As measured, unstrained GaAs (F-43m) has a highest zone-centre phonon of 269.1 cm⁻¹ (polycrystal, 295 K, micro-Raman). MACE-MPA-0 (machine-learned potential) predicts that cubic gallium(III) arsenide (-1% uniaxial strain parallel to [111]) (remark: without LO-TO splitting) has a top zone-centre optical mode of 251 cm^-1.

GGA-PBEsol gives B12GeC2 (space group Cm) (+2.4% uniaxial strain parallel to [001]) a strain energy E_s of 6.387 meV atom⁻¹ and a uniaxial tensile stress (negative in compression) of 10.96 GPa.

WC gives ordered Sn0.1Si0.9 (space group R3m) (at the lattice parameters of GeSi9) a density of states within about 0.2 eV of the Fermi energy of 0.092 states/eV per atom.

HSEsol predicts that calcite-type scandium borate ([0001]–[1-100] shear strain: +3.6%) has a calculated lowest direct bandgap of 6.277 eV.

PET-OMAD-S (machine-learned potential) gives Sn3Si5 (space group Pm) a formation enthalpy of 0.11 eV per atom.

GGA-PBE predicts that the Cu-Au-Al compound Cu2AuAl (space group Fm-3m) has a volume per atom of 14.1 Å3/atom.

GGA-PBEsol predicts that MgZn5O6 (space group Cm) (-2.25% biaxial strain in the (001) plane) has a directionally averaged hole effective mass (harmonic mean) of 0.633 m0, a strain energy E_s of 6.109 meV atom⁻¹ and an average in-plane stress (σ_xx + σ_yy)/2 (tensile > 0) of -3.658 GPa.

GGA-PBE predicts that TiZrN2O (space group Cc) (ε_biax = -2% in the (001) plane) has a directionally averaged hole effective mass (harmonic mean) of 1.670 m0, a strain energy E_s of 12.39 meV atom⁻¹ and an average in-plane stress (σ_xx + σ_yy)/2 (tensile > 0) of -8.529 GPa.

GGA-PBEsol gives delta-niobium mononitride (at the lattice parameters of HfN) (remark: without LO-TO splitting) a top zone-centre optical mode of 288 cm^-1.

LAK predicts that a 2D sheet of cadmium(II) chloride (ε_biax = -0.8% in plane) has a VBM depth below vacuum of 8.56 eV.

DFT-LDA gives wurtzite boron nitride (ε_biax = -0.75% in the (0001) plane) a directionally averaged hole effective mass (harmonic mean) of 0.699 m0.

GGA-PBEsol predicts that InAlN2 (space group I-42d) (+3.6% biaxial strain in the (001) plane) has a volume per atom of 13.0 Å3/atom.

rev-vdW-DF2 gives SnGe (space group P63mc) (remark: doubtful: it includes the strain energy of another functional's geometry) a total-energy difference E − E_I-4m2 of -89.05 meV atom⁻¹.

WC predicts that rutile MoO2 (space group P42/mnm) (+3.6% uniaxial strain along [001]) has a largest local magnetic moment (spin contribution) of 1.393 Bohr magnetons.

In the lab, TiO2 (rutile, P42/mnm) shows a bulk modulus of 217.1 GPa (isotropic polycrystalline average). GGA-PBE gives titania(B) (space group C2/m) a bulk modulus of 179 GPa.

r²SCAN+D3(BJ) predicts that Mo3TaS5Se3 (space group P3m1) (ε_biax = +2% in the (0001) plane) has a volume per atom of 19.8 Å3/atom.

GGA-PBEsol gives indium gallium aluminum nitride (InGa3AlN5) (space group Imm2) (remark: doubtful: it includes the strain energy of another functional's geometry) a formation enthalpy of -0.64 eV per atom.

GGA-PBEsol gives Zn2GeSiN4 (space group Pc) (+2.25% biaxial strain in the (001) plane, other dimensions held) a directionally averaged hole effective mass (harmonic mean) of 1.099 m0 and an average in-plane stress (σ_xx + σ_yy)/2 (tensile > 0) of 9.599 GPa.

r²SCAN gives Sc2AsPO8 (space group I-4m2) (ε_biax = +0.75% in the (001) plane) a (001) out-of-plane strain of -0.441 %.

DFT-LDA gives bismuth selenobromide (space group Pnma) (at the lattice parameters of BiSeI) a directionally averaged hole effective mass (harmonic mean) of 1.028 m0.

PBE+D3(BJ) predicts that indium aluminum oxide (InAlO3) (space group R-3c) (remark: without LO-TO splitting) has a top zone-centre optical mode of 705 cm^-1.

As measured, PbS (Fm-3m) at ambient pressure has a longitudinal speed of sound of 3450 m/s, or 3.45 km/s (300 K, ultrasonic pulse-echo), a transverse speed of sound of 1900 m/s (300 K, ultrasonic pulse-echo) and a Debye temperature of 228 K. PET-OMat-S (machine-learned potential) gives rocksalt lead sulphide (external pressure of 4 GPa) a longitudinal wave velocity of the polycrystalline aggregate of 3.628 km/s, an isotropic aggregate V_S of 1.884 km/s and a Debye temperature from elastic wave velocities of 213.8 K.

MACE-MPA-0 (machine-learned potential) gives barium strontium zirconium oxide (BaSrZr2O6) (space group Amm2) (ε_biax = -3% in the (100) plane) a volume per atom of 14.5 Å3/atom.

GGA-PBEsol gives iron cobalt manganese boride (Fe2CoMnB4) (space group Pm) a density of states within about 0.2 eV of the Fermi energy of 0.577 states/eV per atom, a spin polarization ratio near the Fermi energy of -63.60 % and a largest local magnetic moment (spin contribution) of 1.638 Bohr magnetons.